Computed values

When the (001) surface of Ti₄NbN₅ in Immm (15.2 Å thick) is calculated with PW91, the E_vac − EF is 2.81 eV.
When the (11-20) surface of Y2C electride in R-3m (5.4 Å film) is calculated with r²SCAN, the E_vac − EF is 2.97 eV. In the lab, Y2C (R-3m) shows a work function of 2.9 eV (polycrystal, photoelectron spectroscopy).
We ran r²SCAN on the point defect Cd_{In} (site 3 of 3) in PtHgIn in P3m1 (1 in every 12 substituted) (remark: doubtful: it includes the strain energy of another functional's geometry) and found that its energy of substitution is 0.43 eV.
We ran r2SCAN+D3(BJ) on the point defect I_{Te} (3-fold site) in tellurantimony (Sb₂Te₃) (1 in every 21 substituted) (remark: doubtful) and found that its energy of substitution is -0.04 eV.
When the (001) surface of TaNbW₂ in C2/c (4.6 Å thick) is calculated with PBE, the E_vac − EF is 4.53 eV.
We ran PW91 on PdRu in C2/m and found that its DOS within ~0.4 eV of EF is 1.338 states/eV per atom.
We ran PBEsol on the point defect Zn_{Si} (next to 2 Mo, 6 Si and 4 Ti) in TiMoSi₂ in Pmm2 (1 in every 16 substituted) (remark: doubtful: it includes the strain energy of another functional's geometry) and found that its energy of substitution is 1.04 eV.
When the point defect V_{O}⁰ in tetragonal LiInO₂ (+1.2% biaxial strain in the (001) plane, 32-atom supercell) is calculated with PBEsol, the mean outward NN displacement Δr around the defect is 0.059 Å and the maximum change in position of a host atom is 0.291 Å.
We ran revPBE on the point defect V_{Pb}⁰ (next to 3 Ge and 1 Si) in PbSiGe₂ in P3m1 (relative to the pure elements, supercell of 32 atoms) (remark: doubtful: it includes the strain energy of another functional's geometry) and found that its defect formation energy is -0.18 eV.
When a neutral Sb-on-Ni antisite in Ni2SbPS6 in P31m (30-atom cell) is calculated with rev-vdW-DF2 (remark: doubtful), the total magnetic moment per cell is 2.921 μB.
We ran r²SCAN on the (112̄0) surface of Ru₂N in R3̄m (5.5 Å thick) (remark: doubtful: it includes the strain energy of another functional's geometry) and found that its specific surface energy is 1.04 J m⁻².
We ran PBE+D3(BJ) on the point defect V_{In}⁰ in InAlO₃ in C2/m (30-atom host supercell) and found that its total magnetic moment per cell is 3 μB and its maximum spin magnetic moment on a single atom is 0.638 μB.